DFT results

BiCuOSe (P4/nmm) was studied in PBE, where its lattice constant a equals 3.955 Å and its lattice constant c equals 9.108 Å. Experiment gives it a = 3.919, c = 8.907 Å (tetragonal ZrCuSiAs type, 300 K, powder XRD).
Within vdW-DF3-opt2, lead tetraborate (Pmn2_1) is found to have a lattice constant a of 10.864 Å, a lattice constant b of 4.465 Å and a lattice constant c of 4.257 Å. In the lab, PbB4O7 (Pmn21) shows a = 10.86, b = 4.463, c = 4.251 Å (293 K, diffraction, on the paper's own axes).
Within r²SCAN+D4, K2ReH9 (P-62m) is found to have a lattice constant a of 9.452 Å and a lattice constant c of 5.472 Å. In experiments on K2ReH9 (P-62m), a = 9.607, c = 5.508 Å (hexagonal).
Within PBE, B4C (Cm) is found to have a lattice constant a of 8.776 Å and a lattice constant b of 5.605 Å.
Within r²SCAN+D4, dimorphite (As4S3) (Pnma) is found to have a lattice constant a of 9.191 Å, a lattice constant b of 7.998 Å and a lattice constant c of 10.249 Å. In the lab, it shows a = 11.21, b = 9.9, c = 6.58 Å (diffraction, on the paper's own axes).
Within HSEsol, BaAg2SnS4 (I222) is found to have a lattice constant a of 6.787 Å, a lattice constant b of 7.114 Å and a lattice constant c of 8.088 Å. Experimentally, it has a = 6.885, b = 7.122, c = 8.136 Å (single crystal, single-crystal X-ray diffraction, on the paper's own axes).
Within r²SCAN+D4, LiZnN (F-43m) is found to have a lattice constant a of 4.846 Å. In experiments on LiZnN (F-43m), a = 4.877 Å (C1_b, ordered).
NaAsSe2 (Pbca) was studied in revTPSS, where its lattice constant a equals 5.838 Å, its lattice constant b equals 24.448 Å and its lattice constant c equals 11.991 Å. When NaAsSe2 (Pbca) is measured, a = 5.83, b = 24.27, c = 11.82 Å (diffraction, on the paper's own axes).
BaEu2ZnO5 (Pnma) was studied in PBE, where its lattice constant a equals 12.610 Å, its lattice constant b equals 5.818 Å and its lattice constant c equals 7.283 Å. In experiments on it, a = 7.179, b = 12.536, c = 5.791 Å (orthorhombic green phase (BaY2CuO5 type), (Pbnm setting, x-ray powder Rietveld refinement, on the paper's own axes).
Bi3O4Cl (C2/c) was studied in BEEF-vdW, where its lattice constant a equals 19.895 Å, its lattice constant b equals 5.832 Å, its lattice constant c equals 5.860 Å and its cell angle β equals 106.82 degrees.
hübnerite (manganese tungsten oxide) was studied in r²SCANh, where its lattice constant a equals 4.796 Å, its lattice constant b equals 5.750 Å, its lattice constant c equals 4.974 Å and its cell angle β equals 91.03 degrees. Experiment gives MnWO4 (P2/c) a = 4.823, b = 5.753, c = 4.992 Å (monoclinic wolframite, 1.5 K, diffraction, on the paper's own axes).
Within vdW-DF3-opt2, L12 Mn3Ir is found to have a lattice constant a of 3.649 Å. Experimentally, Mn3Ir (Pm-3m) has a = 3.82 Å (cubic, paramagnetic state).
rock-salt sodium hydride was studied in rVV10, where its lattice constant a equals 4.782 Å. As measured, NaH (Fm-3m) has a = 4.872 Å (rocksalt).
face-centered cubic nickel was studied in PBE0, where its lattice constant a equals 3.509 Å. In the lab, Ni (Fm-3m) shows a = 3.524 Å (fcc).
1T-zirconium(IV) selenide (P-3m1) was studied in vdW-DF2, where its lattice constant a equals 3.917 Å and its lattice constant c equals 6.436 Å. In the lab, it shows a = 3.77, c = 6.14 Å (CdI2 type).
KBOC (R3m) was studied in HSE06, where its lattice constant a equals 10.069 Å and its lattice constant c equals 8.970 Å. Experimentally, it has a = 10.075, c = 8.864 Å (296 K, diffraction).
TiRh (P4/mmm) was studied in PBEsol, where its lattice constant a equals 2.923 Å and its lattice constant c equals 3.378 Å. Experiment gives TiRh (P4/mmm) a = 2.951, c = 3.354 Å (diffraction).
magnesium tetraboride (Pnma) was studied in rev-vdW-DF2, where its lattice constant a equals 5.481 Å, its lattice constant b equals 4.392 Å and its lattice constant c equals 7.397 Å. Experimentally, MgB4 (Pnma) has a = 5.464, b = 4.428, c = 7.472 Å (diffraction, on the paper's own axes).
antimony sulfide bromide (Pnma) was studied in vdW-DF2, where its lattice constant a equals 8.765 Å, its lattice constant b equals 4.137 Å and its lattice constant c equals 10.202 Å. In the lab, it shows a = 8.2, b = 3.95, c = 9.7 Å (diffraction, on the paper's own axes).
Within r²SCAN0, CuMnO2 (C2/m) is found to have a lattice constant a of 5.599 Å, a lattice constant b of 2.867 Å, a lattice constant c of 5.856 Å and a cell angle β of 104.21 degrees. Experiment gives it a = 5.592, b = 2.883, c = 5.892 Å (on the paper's own axes).
zinc-blende CdS (F-43m) was studied in PBEsol, where its lattice constant a equals 5.824 Å. Experiment gives CdS (F-43m) a = 5.818 Å (β (cubic)).
Within vdW-DF2, half-Heusler DyNiSb is found to have a lattice constant a of 6.532 Å. As measured, DyNiSb (F-43m) has a = 6.298 Å (powder).
Within r²SCAN+D4, diamond cubic elemental silicon is found to have a lattice constant a of 5.429 Å. In experiments on it, a = 5.43 Å (face-centred cubic).
α-elemental tin was studied in vdW-DF-cx, where its lattice constant a equals 6.551 Å. In the lab, it shows a = 6.489 Å (α, diamond, below 13 C).